Simulation summary

According to DFT (r2SCAN), SnRu6Zr3Ge2 (space group Immm, No. 71) has a formation energy of -0.65 eV per atom.

At the HSE12s level, ZnTi2Ge3 (space group Amm2, No. 38) (+1% biaxial strain in the (100) plane) shows a volume of 15.8 Å³ per atom.

According to DFT (LDA), In2ScYN4 (space group R3m, No. 160) (-3% uniaxial strain along [0001]) has a calculated smallest direct gap of 1.492 eV.

At the r²SCAN+D4 level, CaF2 (space group Fm-3m, No. 225) shows a volume of 13.4 Å³ per atom. As measured, it has a volume of 13.59 Å³/atom (diffraction).

At the DFT (PBEsol) level, Al3PAs2 (space group I-4m2, No. 119) (remark: doubtful: two programs disagree under PBEsol) shows a lattice thermal conductivity along the c axis at 300 K of 37.02 W/(m K).

At the hybrid DFT (HSE06) level, ordered BaScAs0.5P0.5 (space group Imma, No. 74) shows a formation energy of -1.07 eV per atom.

At the HSE06+D3(BJ) level, ZrHf2S5Se (space group Cm, No. 8) (remark: doubtful) shows a mean electron effective mass of 0.57 electron masses.

According to hybrid DFT (HSE06), InScYb2O (space group P4/mmm, No. 123) has a density of states within about 0.2 eV of the Fermi level of 0.204 states/eV per atom.

According to DFT (PBEsol), ordered GaP0.8Sb0.2 (space group Imm2, No. 44) (remark: doubtful) has a static dielectric constant of 14.2.

At the r²SCAN+D3(BJ) level, InLaO3 (space group P63/mmc, No. 194) shows a formation energy of -2.80 eV per atom.

According to DFT (PBEsol), C54 TiGe2 (-1.5% uniaxial strain along [001]) has a lowest optical phonon at the zone centre (negative if imaginary) of 92.85 cm⁻¹.

At the DFT (r2SCAN) level, LiBa2AgBr6 (space group R3) shows a lowest optical phonon at the zone centre (negative if imaginary) of 46.25 cm⁻¹, a mean electronic relative permittivity of 3.368, a long-wavelength refractive index (mean over directions) of 1.835 and a birefringence (extraordinary less ordinary index) of -0.028.

At the DFT (r2SCAN) level, Rb2LiIrO6 (space group Fm-3m) shows a median energy of the optical transitions of 1.877 eV.

According to DFT (PBEsol), Mo2InGaO8 (space group Imm2) has a calculated band gap of 0.00 eV.

According to DFT (PBEsol), ZnMgLa2N (space group P4/mmm, No. 123) (at 3 GPa) has a volume of 21.1 Å³ per atom.

At the DFT (PBEsol) level, SnZnTi2 (space group I-4m2, No. 119) shows a resistivity times mean free path, ρλ (mean over directions) of 26.44 10⁻¹⁶ Ω m², a resistivity times mean free path, ρλ (in the basal plane) of 31.36 10⁻¹⁶ Ω m², a resistivity times mean free path, ρλ (along c) of 20.13 10⁻¹⁶ Ω m² and a Poisson's ratio (Hill average) of 0.347.

At the hybrid DFT (HSE06) level, Ir3Rb2CsO6 (space group Cm, No. 8) shows a calculated smallest direct gap of 3.614 eV.

According to rVV10, NbSn3S2Se3 (space group P3m1, No. 156) has a lowest optical phonon at the zone centre (negative if imaginary) of 17.62 cm⁻¹.

At the DFT (PBEsol) level, Hf4CoSi (space group I422) (on the lattice of Ta4CoSi) shows a resistivity at 300 K of 76.3 μΩ cm.

According to hybrid DFT (HSE06), ZnFr4P2 (space group R-3m, No. 166) (remark: without LO-TO splitting) has a highest zone-center phonon frequency of 398 cm⁻¹.

According to AM05, SnCo (space group P21/m, No. 11) (remark: doubtful: it includes the strain energy of another functional's geometry) has a formation energy of -0.02 eV per atom. Measurements on SnCo (P6/mmm) find a formation enthalpy of -7 kcal/mol (298 K).

According to DFT (r2SCAN), ordered InP0.25As0.25Sb0.5 (space group Pmm2, No. 25) (remark: doubtful: the gap is so narrow that the bands may be crossed or inverted) has a calculated smallest direct gap of 0.043 eV.

According to DFT (r2SCAN), RbAlSi (space group P63/mmc) has a formation energy of -0.08 eV per atom.

At the r²SCAN+SOC level, BaRh3B2 (space group P6/mmm) (-2% biaxial strain in the (0001) plane) shows a calculated band gap of 0.00 eV.